Relaxed structures from a DFT study of interstitial Mo in ZnS (F-43m)

They can include metastable forms and reference structures, such as a clean host or a free molecule. Learned potentials proposed many of the starting structures, and made any amorphous part.

A periodic cell (MoS27Zn27, charge +4, atomic moments summing to 1.7 μB), relaxed in r2SCAN:
55
Lattice="-8.0852 0 8.0852 0 8.0852 8.0852 -8.0852 8.0852 0" pbc="T T T"
Zn -0.178 0.173 0.177
Zn -2.554 2.55 0.17
Zn -5.414 5.419 0.314
Zn -2.553 0.165 2.555
Zn -0.178 2.543 2.55
Zn -5.394 2.743 2.739
Zn -8.066 5.401 2.74
Zn -2.741 5.391 2.739
Zn -5.408 8.064 2.741
S -4.057 4.051 4.063
S -6.741 6.731 4.062
S -9.443 9.435 4.098
Zn -5.4 0.338 5.4
Zn -8.068 2.733 5.41
Zn -2.739 2.741 5.399
Zn -10.492 5.407 5.399
Zn -5.402 5.394 5.404
Zn -0.315 5.414 5.412
Zn -8.062 8.062 5.394
Zn -2.737 8.062 5.408
Zn -5.4 10.509 5.402
S -6.747 4.046 6.748
S -4.059 6.732 6.742
S -9.414 6.777 6.79
S -6.775 9.406 6.781
S -12.096 9.464 6.795
S -9.467 12.097 6.785
Zn -5.413 2.733 8.069
Zn -8.069 5.386 8.07
Zn -2.739 5.404 8.065
Zn -10.764 8.117 8.123
Zn -5.388 8.065 8.067
Zn -8.106 10.771 8.108
S -9.447 4.084 9.449
S -6.786 6.778 9.415
S -4.093 9.438 9.447
S -9.445 9.452 9.446
S -12.109 12.096 9.418
S -12.1 6.779 9.473
S -14.8 9.437 9.455
S -6.781 12.098 9.47
S -9.446 14.786 9.451
Zn -5.398 5.408 10.494
Zn -8.121 8.117 10.761
Zn -10.781 10.776 10.78
S -9.47 6.778 12.098
S -12.108 9.408 12.112
S -6.791 9.465 12.095
S -9.418 12.095 12.11
S -14.8 12.163 12.179
S -12.15 14.816 12.153
Mo -13.49 13.522 13.495
S -9.452 9.439 14.8
S -12.173 12.162 14.802
S -14.826 14.823 14.835

A periodic cell (MoS27Zn27, charge +2, atomic moments summing to 1.8 μB), relaxed in r2SCAN with forces of up to 0.13 eV/Å left:
55
Lattice="-8.0852 0 8.0852 0 8.0852 8.0852 -8.0852 8.0852 0" pbc="T T T"
Zn -2.651 0.048 2.661
Zn -5.383 2.712 2.702
Zn -0.011 2.665 2.677
Zn -2.704 5.385 2.7
S -4.043 4.041 4.045
S -6.733 6.723 4.036
S -9.428 9.436 4.059
Zn -8.086 8.074 5.339
Zn -5.43 0.048 5.433
Zn -2.704 2.709 5.382
Zn -5.387 5.386 5.383
Zn -0.017 5.421 5.428
Zn -10.638 5.618 5.529
Zn -5.603 10.606 5.564
S -6.73 4.025 6.728
S -4.035 6.721 6.729
S -12.117 9.438 6.743
S -9.437 12.117 6.739
S -9.338 6.787 6.835
S -6.811 9.314 6.84
Zn -8.087 0.004 8.083
Zn -8.072 5.305 8.099
Zn -2.661 5.42 8.077
Zn -10.839 8.073 8.083
Zn -5.318 8.062 8.104
Zn -13.497 10.752 8.081
Zn -8.083 10.828 8.087
S -9.444 4.026 9.441
S -12.136 6.722 9.438
S -6.793 6.771 9.377
S -9.332 9.311 9.354
S -14.833 9.428 9.427
S -4.044 9.444 9.434
S -6.734 12.127 9.437
S -9.433 14.833 9.43
S -12.088 12.088 9.476
Zn -10.596 10.603 10.574
Zn -5.515 5.585 10.689
Zn -13.503 8.092 10.754
Zn -8.089 13.506 10.751
Zn -8.068 8.062 10.85
S -9.444 6.723 12.135
S -6.739 9.445 12.125
S -12.131 9.511 12.123
Mo -12.143 12.141 12.115
S -9.515 12.111 12.112
S -14.798 12.088 12.171
S -12.099 14.85 12.158
Zn -10.761 8.093 13.494
Zn -8.093 10.759 13.494
S -12.146 12.11 14.739
S -9.43 9.425 14.826
S -14.828 14.831 14.821
Zn -10.762 10.76 16.163
Zn -13.507 13.505 16.166

A periodic cell (MoS27Zn27), relaxed in r2SCAN with forces of up to 0.11 eV/Å left:
55
Lattice="-8.0852 0 8.0852 0 8.0852 8.0852 -8.0852 8.0852 0" pbc="T T T"
Zn -5.391 2.697 2.695
Zn -10.777 8.081 2.695
S -4.041 4.035 4.045
S -6.732 6.726 4.035
S -9.434 9.43 4.046
Zn -8.085 8.078 5.347
Zn -2.695 2.696 5.393
Zn -5.389 5.393 5.39
Zn -8.076 13.483 5.409
Zn -10.67 5.505 5.503
Zn -5.516 10.661 5.516
S -6.73 4.028 6.733
S -4.033 6.726 6.734
S -12.128 9.429 6.739
S -9.433 12.122 6.739
S -9.38 6.766 6.791
S -6.784 9.36 6.794
Zn -8.089 0.022 8.083
Zn -8.083 5.334 8.09
Zn -10.825 8.078 8.086
Zn -5.341 8.076 8.091
Zn -13.466 10.782 8.102
Zn -8.084 10.816 8.086
Zn -10.764 13.483 8.098
Zn -5.41 13.485 8.077
S -9.437 4.027 9.444
S -12.138 6.726 9.441
S -6.78 6.763 9.39
S -14.826 9.437 9.433
S -9.376 9.359 9.385
S -4.04 9.43 9.438
S -12.095 12.117 9.416
S -6.737 12.123 9.439
S -9.425 14.839 9.425
Zn -5.496 5.503 10.678
Zn -10.656 10.66 10.655
Zn -10.781 5.393 10.781
Zn -13.481 8.103 10.776
Zn -8.081 8.075 10.829
Zn -16.155 10.783 10.795
Zn -8.098 13.486 10.765
S -9.438 6.726 12.14
S -12.132 9.418 12.126
S -6.736 9.432 12.131
Mo -12.13 12.141 12.129
S -9.418 12.127 12.101
S -12.125 14.846 12.135
S -14.84 12.123 12.16
Zn -10.78 8.104 13.476
Zn -8.102 10.786 13.465
Zn -13.48 16.167 13.481
S -9.437 9.441 14.823
S -12.158 12.128 14.844
S -14.832 14.838 14.834
Zn -10.793 10.787 16.157

A periodic cell (MoS27Zn27, charge +6), relaxed in r2SCAN with forces of up to 0.16 eV/Å left:
55
Lattice="-8.0852 0 8.0852 0 8.0852 8.0852 -8.0852 8.0852 0" pbc="T T T"
Zn -0.203 0.193 0.202
Zn -2.489 2.475 0.207
Zn -5.406 5.425 0.422
Zn -2.487 0.197 2.493
Zn -0.211 2.469 2.492
Zn -5.368 2.733 2.73
Zn -8.045 5.4 2.737
Zn -2.729 5.362 2.729
Zn -5.408 8.045 2.739
S -4.048 4.042 4.052
S -6.73 6.719 4.055
S -9.43 9.415 4.098
Zn -5.392 0.444 5.39
Zn -8.053 2.733 5.411
Zn -2.73 2.734 5.373
Zn -10.363 5.426 5.379
Zn -5.393 5.385 5.393
Zn -0.423 5.423 5.403
Zn -8.042 8.044 5.382
Zn -2.738 8.045 5.407
Zn -5.399 10.363 5.387
S -6.735 4.041 6.735
S -4.052 6.719 6.731
S -9.396 6.786 6.802
S -6.786 9.395 6.794
S -12.072 9.466 6.799
S -9.46 12.077 6.785
Zn -2.737 5.403 8.047
Zn -5.373 8.046 8.047
Zn -5.414 2.732 8.055
Zn -8.053 5.365 8.055
Zn -10.751 8.119 8.119
Zn -8.112 10.76 8.112
S -9.431 4.069 9.436
S -6.798 6.789 9.397
S -14.778 9.417 9.439
S -9.438 9.443 9.438
S -4.088 9.418 9.434
S -12.087 12.078 9.409
S -9.431 14.763 9.437
S -12.068 6.786 9.476
S -6.78 12.075 9.462
Zn -5.382 5.423 10.366
Zn -8.119 8.119 10.75
Zn -10.762 10.764 10.762
S -9.473 6.787 12.068
S -12.081 9.394 12.082
S -6.796 9.467 12.07
S -9.407 12.079 12.089
S -14.742 12.195 12.211
S -12.197 14.757 12.205
Mo -13.479 13.475 13.481
S -12.21 12.194 14.745
S -9.436 9.419 14.776
S -14.758 14.755 14.761

A periodic cell (MoS27Zn27, charge +1, atomic moments summing to 0.9 μB), relaxed in r2SCAN with forces of up to 0.15 eV/Å left:
55
Lattice="-8.0852 0 8.0852 0 8.0852 8.0852 -8.0852 8.0852 0" pbc="T T T"
Zn -2.696 2.694 0.001
Zn -2.672 0.021 2.681
Zn -5.388 2.705 2.698
Zn -0.004 2.692 2.695
Zn -2.703 5.395 2.703
S -4.042 4.036 4.045
S -6.724 6.73 4.029
S -9.433 9.434 4.053
Zn -8.1 8.057 5.333
Zn -5.411 0.021 5.414
Zn -8.082 2.692 5.394
Zn -2.697 2.705 5.389
Zn -5.383 5.395 5.385
Zn -8.09 13.492 5.426
Zn -10.662 5.523 5.502
Zn -5.594 10.662 5.592
S -6.725 4.037 6.729
S -4.027 6.731 6.729
S -12.122 9.435 6.737
S -9.426 12.11 6.747
S -9.379 6.751 6.795
S -6.811 9.3 6.819
Zn -8.088 0.027 8.084
Zn -5.394 2.691 8.085
Zn -8.084 5.318 8.088
Zn -10.843 8.058 8.071
Zn -5.325 8.061 8.106
Zn -8.085 10.792 8.088
Zn -10.744 13.494 8.084
Zn -5.429 13.495 8.087
S -9.445 4.037 9.446
S -12.144 6.73 9.448
S -6.787 6.753 9.383
S -9.358 9.302 9.362
S -4.043 9.435 9.441
S -14.829 9.451 9.431
S -12.072 12.091 9.436
S -6.743 12.113 9.43
S -9.424 14.843 9.427
Zn -10.579 10.668 10.581
Zn -5.504 5.521 10.671
Zn -8.083 13.495 10.746
Zn -13.485 8.128 10.773
Zn -8.068 8.06 10.844
S -9.445 6.731 12.144
S -6.732 9.434 12.127
S -12.13 9.527 12.131
S -9.433 12.095 12.076
Mo -12.129 12.15 12.129
S -12.126 14.861 12.134
S -14.819 12.091 12.186
Zn -10.772 8.128 13.485
S -9.43 9.453 14.828
S -12.187 12.094 14.819
S -14.834 14.841 14.831

A periodic cell (MoS27Zn27, charge +3, atomic moments summing to 2.6 μB), relaxed in r2SCAN with forces of up to 0.12 eV/Å left:
55
Lattice="-8.0852 0 8.0852 0 8.0852 8.0852 -8.0852 8.0852 0" pbc="T T T"
Zn -2.658 2.656 0.015
Zn -5.444 5.443 0.037
Zn -2.643 0.037 2.646
Zn -8.05 5.444 2.642
Zn -5.375 2.709 2.712
Zn -0.02 2.653 2.659
Zn -2.706 5.375 2.709
Zn -5.436 8.067 2.653
S -4.042 4.038 4.046
S -6.727 6.723 4.047
S -9.436 9.432 4.053
Zn -8.084 8.082 5.326
Zn -5.442 0.038 5.444
Zn -8.071 2.655 5.429
Zn -2.709 2.709 5.376
Zn -5.38 5.377 5.381
Zn -0.036 5.439 5.443
Zn -2.655 8.073 5.432
Zn -10.595 5.597 5.574
Zn -5.59 10.598 5.59
S -6.731 4.031 6.732
S -4.041 6.723 6.729
S -12.12 9.435 6.735
S -9.44 12.114 6.734
S -9.335 6.818 6.84
S -6.824 9.326 6.834
Zn -8.083 0.003 8.086
Zn -5.431 2.652 8.068
Zn -8.085 5.306 8.087
Zn -2.643 5.441 8.055
Zn -10.851 8.082 8.088
Zn -5.315 8.08 8.088
Zn -8.085 10.838 8.087
S -6.834 6.819 9.338
S -9.341 9.326 9.346
S -9.44 4.031 9.442
S -12.126 6.723 9.448
S -14.829 9.425 9.431
S -4.045 9.435 9.44
S -6.729 12.113 9.444
S -9.425 14.827 9.428
S -12.118 12.122 9.519
Zn -5.577 5.596 10.605
Zn -10.584 10.6 10.579
Zn -8.086 8.082 10.854
S -9.444 6.724 12.131
S -6.733 9.435 12.126
S -12.13 9.512 12.126
S -14.738 12.12 12.143
Mo -12.125 12.122 12.131
S -9.514 12.126 12.117
S -12.126 14.74 12.134
S -12.141 12.127 14.743
S -9.426 9.423 14.832
S -14.829 14.823 14.828

A periodic cell (MoS27Zn27, charge +5, atomic moments summing to 0.9 μB), relaxed in r2SCAN:
55
Lattice="-8.0852 0 8.0852 0 8.0852 8.0852 -8.0852 8.0852 0" pbc="T T T"
Zn -0.194 0.188 0.196
Zn -2.516 2.508 0.2
Zn -5.414 5.43 0.355
Zn -2.522 0.191 2.525
Zn -0.203 2.506 2.522
Zn -5.391 2.747 2.742
Zn -8.056 5.405 2.739
Zn -2.745 5.386 2.741
Zn -5.414 8.054 2.744
S -4.058 4.052 4.064
S -6.741 6.727 4.064
S -9.441 9.43 4.104
Zn -5.407 0.391 5.405
Zn -8.067 2.738 5.418
Zn -2.742 2.743 5.393
Zn -10.425 5.418 5.402
Zn -5.402 5.394 5.404
Zn -0.385 5.425 5.405
Zn -8.055 8.058 5.392
Zn -2.746 8.06 5.413
Zn -5.401 10.443 5.399
S -6.746 4.049 6.746
S -4.058 6.729 6.743
S -9.41 6.79 6.808
S -6.782 9.407 6.793
S -12.096 9.474 6.804
S -9.466 12.092 6.791
Zn -5.419 2.743 8.07
Zn -8.064 5.378 8.069
Zn -2.743 5.406 8.065
Zn -10.769 8.128 8.131
Zn -5.385 8.057 8.061
Zn -8.11 10.771 8.121
S -6.795 6.787 9.408
S -4.098 9.437 9.444
S -9.447 9.455 9.45
S -12.111 12.098 9.42
S -9.442 14.781 9.448
S -9.447 4.082 9.45
S -12.092 6.787 9.48
S -14.791 9.431 9.454
S -6.779 12.095 9.47
Zn -5.402 5.418 10.454
Zn -8.12 8.126 10.757
Zn -10.782 10.781 10.772
S -9.479 6.795 12.084
S -12.1 9.406 12.097
S -6.799 9.474 12.09
S -9.418 12.094 12.103
S -14.788 12.181 12.211
S -12.162 14.795 12.201
Mo -13.488 13.5 13.49
S -9.447 9.429 14.794
S -12.194 12.184 14.772
S -14.811 14.794 14.779

A periodic cell (MoS27Zn27, charge -2), relaxed in r2SCAN with forces of up to 0.22 eV/Å left:
55
Lattice="-8.0852 0 8.0852 0 8.0852 8.0852 -8.0852 8.0852 0" pbc="T T T"
Zn -2.395 0.317 2.409
Zn -2.691 5.416 2.74
Zn -5.395 2.641 2.755
S -6.757 6.734 4.034
S -9.335 9.56 4.048
S -4.047 4.033 4.062
Zn -5.404 5.398 5.395
Zn -2.671 8.043 5.386
Zn -8.146 8.059 5.378
Zn -5.433 10.473 5.422
Zn -10.817 10.746 5.428
Zn -8.097 13.486 5.636
S -6.735 4.034 6.737
S -9.472 6.719 6.723
S -12.167 9.368 6.684
S -4.054 6.738 6.756
S -6.822 9.324 6.816
S -9.523 12.087 6.818
Zn -8.16 0.147 8.059
Zn -10.7 2.805 8.067
Zn -8.053 5.452 8.057
Zn -10.848 8.059 8.062
Zn -5.377 8.08 8.141
Zn -13.409 10.783 8.081
Zn -8.146 10.758 8.132
Zn -5.626 13.408 8.179
Zn -10.842 13.46 8.155
S -4.022 9.562 9.337
S -9.36 14.836 9.329
S -9.399 4.107 9.437
S -12.152 6.63 9.417
S -14.817 9.451 9.416
S -6.735 6.75 9.464
S -9.499 9.377 9.479
S -12.187 12.182 9.483
S -6.825 12.041 9.56
Zn -8.047 2.762 10.723
Zn -13.488 8.041 10.71
Zn -8.085 8.084 10.833
Zn -10.835 10.831 10.784
Zn -8.163 13.488 10.81
Zn -5.379 5.721 11.095
S -11.702 15.157 11.735
S -14.586 11.852 11.968
S -12.101 9.303 12.092
S -9.489 12.163 12.146
S -9.391 6.671 12.2
S -6.696 9.366 12.178
Zn -13.339 15.786 13.294
Zn -8.07 10.808 13.401
Zn -11.017 13.689 13.371
Mo -13.706 13.2 13.669
S -12.059 11.96 14.71
S -9.468 9.494 14.767
S -14.793 15.06 15.055

A periodic cell (MoS27Zn27, charge -2, atomic moments summing to 1.6 μB), relaxed in r2SCAN with forces of up to 0.20 eV/Å left:
55
Lattice="-8.0852 0 8.0852 0 8.0852 8.0852 -8.0852 8.0852 0" pbc="T T T"
Zn -5.399 5.24 0.246
Zn -2.396 0.266 2.438
Zn -2.686 5.366 2.723
S -4.056 4.025 4.049
S -6.764 6.734 4.033
S -9.331 9.543 4.047
Zn -5.408 5.399 5.384
Zn -8.164 8.037 5.391
Zn -2.713 8.065 5.413
Zn -10.795 10.772 5.426
Zn -5.377 10.506 5.519
S -6.745 4.043 6.73
S -9.523 6.683 6.701
S -12.165 9.409 6.653
S -9.48 12.157 6.723
S -4.066 6.729 6.758
S -6.828 9.307 6.818
Zn -8.088 5.446 8.045
Zn -10.852 8.086 8.025
Zn -10.655 2.71 8.093
Zn -13.414 10.782 8.075
Zn -8.138 10.819 8.053
Zn -10.816 13.438 8.112
Zn -5.392 8.057 8.151
S -9.349 14.818 9.317
S -14.809 9.438 9.409
S -9.515 9.45 9.408
S -4.023 9.508 9.364
S -9.375 4.067 9.45
S -12.077 6.689 9.488
S -6.765 6.734 9.469
S -12.188 12.199 9.457
S -6.831 12.041 9.563
Zn -13.48 8.08 10.746
Zn -8.137 8.132 10.748
Zn -8.012 2.742 10.752
Zn -5.393 10.725 10.823
Zn -10.855 10.842 10.769
Zn -8.178 13.478 10.825
Zn -13.495 13.774 11.103
S -11.755 15.152 11.781
S -14.493 11.779 11.97
S -9.503 6.783 12.099
S -12.092 9.347 12.126
S -6.76 9.398 12.137
S -9.534 12.162 12.17
Zn -13.45 15.883 13.205
Zn -8.128 5.521 13.421
Zn -8.098 10.827 13.421
Zn -11.128 13.586 13.381
Mo -13.829 13.258 13.739
S -9.414 9.432 14.781
S -12.167 11.943 14.963
S -14.472 15.057 15.201
Zn -8.064 8.122 16.1

A periodic cell (MoS27Zn27, charge -1, atomic moments summing to 2.4 μB), relaxed in r2SCAN with forces of up to 0.22 eV/Å left:
55
Lattice="-8.0852 0 8.0852 0 8.0852 8.0852 -8.0852 8.0852 0" pbc="T T T"
Zn -0.124 0.111 0.047
Zn -2.629 0.094 2.645
Zn -5.389 2.704 2.703
Zn -8.101 5.402 2.699
S -4.047 4.042 4.045
S -6.748 6.738 4.033
S -9.406 9.469 4.059
Zn -5.323 0.156 5.335
Zn -10.721 5.403 5.334
Zn -5.311 10.592 5.346
Zn -2.686 2.729 5.392
Zn -5.401 5.396 5.386
Zn -2.689 8.048 5.378
Zn -8.081 8.094 5.394
Zn -8.186 13.498 5.597
S -6.736 4.029 6.736
S -9.418 6.727 6.733
S -12.054 9.485 6.75
S -4.063 6.733 6.751
S -6.736 9.414 6.757
S -9.534 12.099 6.825
Zn -10.764 2.727 8.088
Zn -8.073 5.394 8.087
Zn -2.753 5.393 8.126
Zn -10.826 8.033 8.086
Zn -5.399 8.084 8.106
Zn -13.483 10.759 8.095
Zn -8.105 10.782 8.088
Zn -5.572 13.379 8.096
S -9.428 4.058 9.438
S -12.156 6.63 9.392
S -9.432 9.359 9.427
S -4.042 9.464 9.414
S -12.126 12.105 9.44
S -9.446 14.819 9.426
S -6.724 6.719 9.452
S -14.851 9.453 9.461
S -6.801 12.071 9.512
Zn -13.482 8.032 10.691
Zn -8.096 2.722 10.774
Zn -10.793 5.412 10.782
Zn -8.098 8.034 10.822
Zn -10.768 10.744 10.754
Zn -13.428 13.506 10.8
S -12.075 9.295 12.038
S -14.617 11.909 11.987
S -6.75 9.45 12.086
S -9.411 12.1 12.084
S -12.016 14.914 12.067
S -9.448 6.688 12.155
Zn -8.087 10.777 13.467
Mo -13.843 13.529 13.708
S -11.964 11.981 14.629
S -9.479 9.452 14.791
S -14.647 15.341 15.052

A periodic cell (MoS27Zn27, charge +4, atomic moments summing to 1.9 μB), relaxed in r2SCAN with forces of up to 0.21 eV/Å left:
55
Lattice="-8.0852 0 8.0852 0 8.0852 8.0852 -8.0852 8.0852 0" pbc="T T T"
Zn -5.429 5.433 0.017
Zn -8.08 8.077 0.004
Zn -2.664 0.012 2.663
Zn -5.378 2.717 2.704
Zn -0.019 2.659 2.67
Zn -8.063 5.434 2.654
Zn -2.702 5.401 2.702
Zn -5.427 8.088 2.661
S -4.04 4.036 4.047
S -6.727 6.726 4.04
S -9.444 9.426 4.043
Zn -8.088 8.09 5.328
Zn -5.422 0.012 5.425
Zn -8.073 2.661 5.422
Zn -2.703 2.714 5.384
Zn -5.382 5.402 5.387
Zn -0.02 5.429 5.433
Zn -10.592 5.593 5.561
Zn -5.599 10.603 5.598
S -6.726 4.023 6.733
S -4.03 6.727 6.733
S -12.131 9.43 6.729
S -9.441 12.122 6.737
S -9.339 6.813 6.837
S -6.832 9.319 6.839
Zn -5.418 2.657 8.076
Zn -8.087 5.324 8.085
Zn -2.657 5.43 8.075
Zn -10.852 8.09 8.084
Zn -5.321 8.09 8.09
Zn -2.668 10.748 8.088
Zn -8.085 10.844 8.088
S -6.835 6.817 9.338
S -9.339 9.32 9.339
S -9.444 4.022 9.443
S -12.136 6.725 9.446
S -14.83 9.428 9.431
S -4.036 9.429 9.444
S -6.727 12.123 9.443
S -9.427 14.825 9.432
S -12.125 12.121 9.522
Zn -5.584 5.589 10.609
Zn -10.572 10.608 10.575
Zn -8.084 8.094 10.846
S -9.441 6.727 12.139
S -6.725 9.428 12.134
S -12.129 9.503 12.129
S -14.74 12.118 12.139
Mo -12.129 12.095 12.129
S -9.511 12.12 12.123
S -12.129 14.732 12.131
Zn -10.747 8.096 13.509
S -12.132 12.124 14.741
S -9.42 9.419 14.836
S -14.826 14.822 14.827

A periodic cell (MoS27Zn27, charge -1, atomic moments summing to 2.4 μB), relaxed in r2SCAN with forces of up to 0.20 eV/Å left:
55
Lattice="-8.0852 0 8.0852 0 8.0852 8.0852 -8.0852 8.0852 0" pbc="T T T"
Zn -2.587 0.063 2.64
Zn -0.014 2.697 2.686
Zn -8.082 5.39 2.691
Zn -2.71 5.388 2.694
S -4.056 4.034 4.041
S -6.739 6.739 4.033
S -9.401 9.462 4.064
Zn -2.732 2.684 5.393
Zn -10.7 5.406 5.374
Zn -5.405 5.389 5.388
Zn -8.068 8.097 5.399
Zn -2.739 8.097 5.383
Zn -0.226 5.429 5.489
Zn -5.361 10.752 5.461
S -6.737 4.023 6.743
S -4.069 6.738 6.741
S -12.122 9.417 6.698
S -9.405 6.753 6.756
S -6.737 9.422 6.769
S -9.564 12.082 6.79
Zn -10.697 2.68 8.112
Zn -8.06 5.405 8.092
Zn -2.755 5.385 8.101
Zn -10.828 8.072 8.084
Zn -5.388 8.096 8.099
Zn -0.082 8.134 8.115
Zn -13.473 10.736 8.082
Zn -8.115 10.803 8.065
Zn -5.423 13.351 8.116
S -9.403 4.057 9.448
S -12.125 6.676 9.437
S -6.727 6.757 9.44
S -14.852 9.439 9.448
S -9.448 9.403 9.425
S -4.013 9.442 9.426
S -12.129 12.104 9.418
S -9.429 14.788 9.405
S -6.767 12.071 9.475
Zn -13.471 8.081 10.736
Zn -5.331 5.461 10.765
Zn -8.114 8.06 10.806
Zn -10.792 10.765 10.776
Zn -5.387 10.773 10.781
S -14.613 11.929 11.915
S -11.94 14.861 12.042
S -9.531 6.759 12.118
S -12.136 9.403 12.121
S -6.746 9.437 12.088
S -9.407 12.097 12.101
Zn -5.372 8.082 13.351
Zn -8.072 10.772 13.462
Mo -13.985 13.526 13.595
S -9.438 9.422 14.793
S -11.954 12.087 14.816
S -14.568 15.181 15.164

A periodic cell (MoS64Zn64, charge +2, atomic moments summing to 1.7 μB), relaxed in r2SCAN with forces of up to 0.12 eV/Å left:
129
Lattice="-10.7802 0 10.7802 0 10.7802 10.7802 -10.7802 10.7802 0" pbc="T T T"
Zn -0.015 0.021 0.014
Zn -2.687 2.691 0.01
Zn -2.683 0.02 2.683
Zn -5.381 2.707 2.694
Zn -0.014 2.689 2.683
Zn -8.083 5.4 2.7
Zn -2.699 5.386 2.696
Zn -10.779 8.097 2.696
Zn -5.396 8.084 2.701
Zn -8.095 10.779 2.698
S -4.041 4.045 4.041
S -6.739 6.739 4.045
S -9.436 9.434 4.041
S -12.126 12.13 4.046
Zn -5.354 0.052 5.352
Zn -8.087 2.721 5.389
Zn -2.696 2.705 5.379
Zn -10.776 5.4 5.393
Zn -5.39 5.394 5.386
Zn -0.01 5.366 5.367
Zn -8.088 8.089 5.388
Zn -2.709 8.085 5.391
Zn -10.779 10.78 5.383
Zn -5.397 10.776 5.393
S -6.74 4.052 6.736
S -9.431 6.739 6.737
S -4.049 6.74 6.737
S -12.138 9.421 6.734
S -6.74 9.43 6.737
S -14.825 12.142 6.741
S -9.421 12.136 6.732
S -12.127 14.832 6.736
Zn -8.127 0.051 8.122
Zn -10.782 2.707 8.095
Zn -5.395 2.719 8.081
Zn -8.089 5.394 8.086
Zn -2.705 5.399 8.079
Zn -10.775 8.084 8.081
Zn -5.391 8.09 8.086
Zn -0.015 8.129 8.115
Zn -13.439 10.822 8.054
Zn -8.083 10.775 8.081
Zn -2.7 10.781 8.094
Zn -10.827 13.431 8.051
Zn -16.026 8.327 8.229
Zn -8.317 15.985 8.27
S -9.436 4.045 9.435
S -12.137 6.733 9.419
S -6.739 6.74 9.429
S -9.432 9.431 9.428
S -4.042 9.434 9.435
S -17.517 12.141 9.431
S -12.13 12.122 9.447
S -6.733 12.134 9.42
S -14.827 14.835 9.431
S -12.128 17.526 9.422
S -14.726 9.522 9.531
S -9.545 14.704 9.549
Zn -8.098 2.705 10.78
Zn -10.78 5.387 10.778
Zn -5.398 5.4 10.774
Zn -13.436 8.048 10.821
Zn -8.084 8.085 10.77
Zn -2.699 8.099 10.779
Zn -16.205 10.821 10.817
Zn -10.773 10.772 10.774
Zn -5.383 10.781 10.777
Zn -8.048 13.43 10.825
Zn -13.487 13.488 10.77
Zn -10.825 16.209 10.822
S -12.13 4.05 12.127
S -14.838 6.733 12.12
S -9.423 6.737 12.132
S -17.525 9.421 12.119
S -12.127 9.437 12.13
S -6.741 9.427 12.132
S -20.211 12.13 12.131
S -14.812 12.122 12.125
S -9.443 12.124 12.131
S -4.048 12.131 12.125
S -17.524 14.834 12.132
S -12.128 14.812 12.129
S -6.737 14.835 12.121
S -14.836 17.527 12.132
S -9.421 17.527 12.117
S -12.129 20.214 12.129
Zn -10.819 8.055 13.439
Zn -8.059 10.822 13.439
Zn -16.209 13.43 13.429
Zn -13.435 16.21 13.431
Zn -8.113 5.366 13.472
Zn -5.365 8.125 13.47
Zn -13.483 10.772 13.482
Zn -10.774 13.485 13.482
S -9.517 9.514 14.741
S -14.707 14.701 14.709
S -12.126 6.736 14.834
S -14.831 9.431 14.824
S -17.527 12.136 14.836
S -12.126 12.125 14.812
S -6.744 12.141 14.823
S -20.224 14.82 14.816
S -9.436 14.835 14.82
S -12.139 17.528 14.835
S -14.821 20.233 14.818
S -17.485 17.486 14.88
Zn -15.98 15.982 15.943
Zn -8.221 8.304 16.051
Zn -10.82 10.823 16.196
Zn -13.431 13.43 16.208
Zn -18.885 13.494 16.154
Zn -13.49 18.893 16.15
S -12.129 9.429 17.515
S -14.836 12.133 17.523
S -9.435 12.141 17.512
S -12.134 14.834 17.52
S -17.519 14.935 17.517
Mo -17.538 17.544 17.499
S -14.928 17.502 17.503
S -17.495 20.238 17.542
S -20.168 17.489 17.552
Zn -16.155 13.489 18.881
Zn -13.483 16.15 18.881
S -17.534 17.502 20.106
S -12.132 12.132 20.209
S -14.821 14.821 20.216
S -20.221 20.233 20.216
Zn -18.888 18.893 21.546
Zn -16.155 16.151 21.553
